Calculated properties

According to non-SCC DFTB (tight binding), α-cristobalite SiO2 (P41212) (-0.5% biaxial strain in the (001) plane) has a cell volume per atom of 13 A^3/atom. Experiment gives unstrained SiO2 (P41212) a volume of 14.11 Å³/atom (10 K, diffraction).
According to BEEF-vdW, Sc3PS2 (C2/m) has a cell volume per atom of 18 A^3/atom.
According to PBEsol, Ge3SnS2Se2 (Cmmm) has a cell volume per atom of 22 A^3/atom.
At the SevenNet-l3i5 (machine-learned potential) level, MgCeCo2P2 (P-3m1) shows a cell volume per atom of 15 A^3/atom.
According to AM05, TaNbCN (P6_3mc) has a cell volume per atom of 11 A^3/atom.
According to PET-OMat-S (machine-learned potential), Al3N2P (P31m) has a cell volume per atom of 13 A^3/atom.
According to PBEsol, In2GaAs2Sb (P3m1) (under uniaxial strain of +0.8% in the [0001] direction) has a cell volume per atom of 29 A^3/atom.
According to r²SCAN, ordered Mo0.375W0.625 (C2) has a cell volume per atom of 16 A^3/atom.
According to TM, V3Fe (Pm-3n) has a cell volume per atom of 12 A^3/atom.
According to PBEsol, LaCuAl2Ga (Fmm2) has a cell volume per atom of 19 A^3/atom.
According to PET-OMAD-S (machine-learned potential), L11-ordered AuCu has a cell volume per atom of 14 A^3/atom. When AuCu (P4/mmm) is measured, the volume is 14.39 Å³/atom (diffraction).
At the r²SCAN level, Ti2MoRu (Fm-3m) shows a cell volume per atom of 15 A^3/atom.
At the rSCAN level, MgBeAsH (P3m1) shows a cell volume per atom of 13 A^3/atom.
According to vdW-DF3-opt1, LaGaAl (P-6m2) has a cell volume per atom of 24 A^3/atom.
At the PBEsol level, Cu6Zn2N (Fm-3m) shows a cell volume per atom of 11 A^3/atom.
According to revTPSS, Rb2BaMgSb2 (P-4m2) has a cell volume per atom of 42 A^3/atom.